Formula & Space group & Case & Method & Result & experiment \\
\hline
NaAgIn$_{2}$Se$_{3}$Te & P1 & - & SevenNet-l3i5 (machine-learned potential) & G$_{Hill}$ 8.77 GPa; Young's modulus (Voigt–Reuss–Hill average) 23.73 GPa; Γ-point frequency of the computational cell's topmost phonon branch 197.0 1/cm; ν (Hill average) 0.353; isotropic aggregate V$_{P}$ 2.857 km/s; speed of sound (shear waves, polycrystal) 1.362 km/s & - \\
InVO$_{4}$ & Cmcm & (100) in-plane biaxial strain of -0.75% & DFT (LDA) & cell volume per atom 13 Å³ per atom & unstrained InVO4 (Cmcm): volume = 13.53 Å³/atom (diffraction) \\